Simulation summary

| Crystal | Symmetry | Case | Method | Remark | Result | experiment |
|---|---|---|---|---|---|---|
| bismuth metasilicate (Bi2SiO5) | Cmc2_1 | O-site S (1-fold site), 1/20 substitution | DD-RSH-CAM | - | computed largest energy gap near the Fermi level 4.357 eV; computed energy of the lowest unoccupied state relative to the highest occupied state 4.357 eV | - |
| scheelite scandium orthovanadate | - | vanadium-site Ti, 1/8 substitution | DD-RSH-CAM | - | computed largest energy gap near the Fermi level 3.748 eV; computed energy of the lowest unoccupied state relative to the highest occupied state 0.000 eV; total magnetic moment per cell 1 μ_B; largest on-site spin moment 0.187 μ_B | undoped ScVO4 (I41/amd): optical gap 3.49 eV (77 K, lowest band of the luminescence excitation spectrum) |
| Ta2O5 | Pmmn | Mn substituting for Ta, 25% Mn | DFT-HSE06 | - | computed largest energy gap near the Fermi level 1.058 eV; computed energy of the lowest unoccupied state relative to the highest occupied state 1.058 eV; total magnetic moment per cell 2 μ_B; largest on-site spin moment 2.571 μ_B | undoped Ta2O5 (phase not stated): band gap 3.9 eV |
| wolframite indium orthoniobate | - | In-site Mo, 1/4 substitution | DFT-r2SCAN | - | computed largest energy gap near the Fermi level 2.114 eV; computed energy of the lowest unoccupied state relative to the highest occupied state 1.216 eV | - |
| SiGe5N8 | Pm | neutral Ge vacancy (site 3 of 5), 28-atom cell | TASK | - | computed largest energy gap near the Fermi level 1.907 eV; computed energy of the lowest unoccupied state relative to the highest occupied state 0.505 eV | - |
| manganese zinc fluoride MnZnF4 | Pnc2 | neutral F monovacancy (next to 1 Mn and 2 Zn), supercell size: 24 atoms | r2SCAN+rVV10 | not the ground state; doubtful | computed largest energy gap near the Fermi level 1.101 eV | - |
| Ba2TiSnO6 | Fm-3m | Pb substituting for Ba, 1 in 8 | DFT-PBEsol | - | computed largest energy gap near the Fermi level 3.048 eV; computed energy of the lowest unoccupied state relative to the highest occupied state 3.048 eV | - |
| indium gallium aluminum antimonide InGaAl2Sb4 | Amm2 | - | DFT-HSE06 | - | computed largest energy gap near the Fermi level 1.064 eV; computed energy of the lowest unoccupied state relative to the highest occupied state 1.064 eV | - |
| In3S6Sb | P2_1/m | Sb-site Hf, 1/4 substitution | DFT-PBEsol | - | computed largest energy gap near the Fermi level 1.095 eV; computed energy of the lowest unoccupied state relative to the highest occupied state 0.000 eV | - |
| GST-124 (GeSb2Te4) | R3m | - | MN15 | doubtful | computed largest energy gap near the Fermi level 1.419 eV; computed energy of the lowest unoccupied state relative to the highest occupied state 1.419 eV | - |
| argentous fluoride (AgF) | P6_3/mmc | - | DFT-HSE06 | - | computed largest energy gap near the Fermi level 1.498 eV; computed energy of the lowest unoccupied state relative to the highest occupied state 1.498 eV | AgF (phase not stated): band gap 2.8 eV (single crystal, indirect) |
| KTlS3 | Cc | N substituting for S (next to 2 S), 1 in 18 | DFT-HSE06 | - | computed largest energy gap near the Fermi level 1.600 eV; computed energy of the lowest unoccupied state relative to the highest occupied state 1.600 eV; total magnetic moment per cell 1 μ_B; largest on-site spin moment 0.424 μ_B | - |
| Cd3Se4Te4Zn5 | R3m | - | HSE12 | - | computed largest energy gap near the Fermi level 1.200 eV; computed energy of the lowest unoccupied state relative to the highest occupied state 1.200 eV | - |
| delafossite silver aluminium oxide | R-3m | Al-site Cu, 1/7 substitution | DD-r2SCANH | doubtful | computed largest energy gap near the Fermi level 2.047 eV | undoped AgAlO2 (R-3m): optical gap 3.6 eV (powder, diffuse reflectance) |
| magnesium vanadium oxide Mg3VO4 | P2/c | neutral Li interstitial defect, supercell size: 32 atoms | PBEsol0 | doubtful | computed largest energy gap near the Fermi level 2.675 eV; total magnetic moment per cell 0.250 μ_B; largest on-site spin moment 2.466 μ_B | - |
| stannite CdCu2SiTe4 | I-42m | Cd-site Co, 1/4 substitution | HISS | - | computed largest energy gap near the Fermi level 1.525 eV; computed energy of the lowest unoccupied state relative to the highest occupied state 1.525 eV; total magnetic moment per cell 3 μ_B; largest on-site spin moment 2.679 μ_B | - |
| Al6AsP4Sb | Pm | P-site Te (site 4 of 4), 1/16 substitution | DFT-PBEsol | - | computed largest energy gap near the Fermi level 0.449 eV; computed energy of the lowest unoccupied state relative to the highest occupied state 0.000 eV | - |
| GaB2NAs2 | P3m1 | neutral B-on-Ga antisite, 54-atom cell | HSE12s | - | computed largest energy gap near the Fermi level 0.650 eV; computed energy of the lowest unoccupied state relative to the highest occupied state 0.650 eV | - |
| TeSe2 | C2 | Ga substituting for Te, 1 in 8 | r2SCAN+D3(BJ) | - | computed largest energy gap near the Fermi level 0.574 eV; computed energy of the lowest unoccupied state relative to the highest occupied state 0.000 eV | - |
| germanium disulphide (GeS2) | P4_2/nmc | Ge-site Co, 1/8 substitution | HSE06+D3(BJ) | doubtful: the moment doesn't fit the electron count, so bands are partly filled on this k-mesh | computed largest energy gap near the Fermi level 1.090 eV; computed energy of the lowest unoccupied state relative to the highest occupied state 0.000 eV; total magnetic moment per cell 2.5 μ_B; largest on-site spin moment 2.231 μ_B | undoped GeS2 (phase not stated): band gap 3.4 eV |
| potassium sodium rhodium hydride K2NaRhH6 | P-3m1 | neutral H monovacancy, supercell size: 30 atoms | DFT-HSE06 | - | computed largest energy gap near the Fermi level 1.864 eV; computed energy of the lowest unoccupied state relative to the highest occupied state 1.519 eV; total magnetic moment per cell 1 μ_B; largest on-site spin moment 0.343 μ_B | - |
| GaBP2 | Pmc21 | - | DSH+SOC | - | computed largest energy gap near the Fermi level 1.011 eV; computed energy of the lowest unoccupied state relative to the highest occupied state 1.011 eV | - |
| cesium silver copper bromide Cs2AgCuBr6 | I4/mmm | Cs-site Ba, dopant: Ba, 12.5% | r2SCAN0 | doubtful: the k-mesh, or the interpolation on it, may be too coarse | computed largest energy gap near the Fermi level 1.932 eV | - |
| Ga6SSe5 | - | Se-site Bi (site 4 of 5) in a sheet, 1/15 substitution | DFT-HSE06 | - | computed largest energy gap near the Fermi level 2.310 eV; computed energy of the lowest unoccupied state relative to the highest occupied state 0.000 eV | - |
| silver gold aluminum oxide AgAuAl2O4 | P-6m2 | - | DFT-HSE06 | - | computed largest energy gap near the Fermi level 1.629 eV; computed energy of the lowest unoccupied state relative to the highest occupied state 1.629 eV | - |
| magnesium silver aluminum telluride Mg2AgAlTe4 | I-42m | Te-site S, 1/20 substitution | revM06 | - | computed largest energy gap near the Fermi level 4.260 eV; computed energy of the lowest unoccupied state relative to the highest occupied state 4.260 eV | - |
| chalcopyrite silver gallium disulfide | - | Ag-site Pt, dopant: Pt, 12.5% | mBJ | - | computed largest energy gap near the Fermi level 0.773 eV; computed energy of the lowest unoccupied state relative to the highest occupied state 0.773 eV | undoped AgGaS2 (chalcopyrite, I-42d): band gap 2.7 eV (298 K) |
| cubic zinc telluride | - | - | DD-RSH-CAM | - | computed largest energy gap near the Fermi level 2.500 eV; computed energy of the lowest unoccupied state relative to the highest occupied state 2.500 eV | band gap 2.28 eV (cubic, 300 K, direct) |
| magnesium cadmium selenide Mg2Cd3Se5 | I-4m2 | - | DD-PBE0 | - | computed largest energy gap near the Fermi level 2.493 eV; computed energy of the lowest unoccupied state relative to the highest occupied state 2.493 eV | - |
| BBiS4Sr | P-1 | - | DFT-HSE06 | - | computed largest energy gap near the Fermi level 2.540 eV; computed energy of the lowest unoccupied state relative to the highest occupied state 2.540 eV | - |
| potassium aluminum hydride K2AlH5 | P4/mmm | Al-site Pb, 1/4 substitution | DFT-PBEsol | doubtful: the moment doesn't fit the electron count, so bands are partly filled on this k-mesh | computed largest energy gap near the Fermi level 0.661 eV; computed energy of the lowest unoccupied state relative to the highest occupied state 0.000 eV | - |
| Mg2GeO4 | Fd-3m | - | B1WC | - | computed largest energy gap near the Fermi level 4.924 eV; computed energy of the lowest unoccupied state relative to the highest occupied state 4.924 eV | Mg2GeO4 (spinel, Fd-3m): optical gap 5.1 eV (film, spectroscopic ellipsometry) |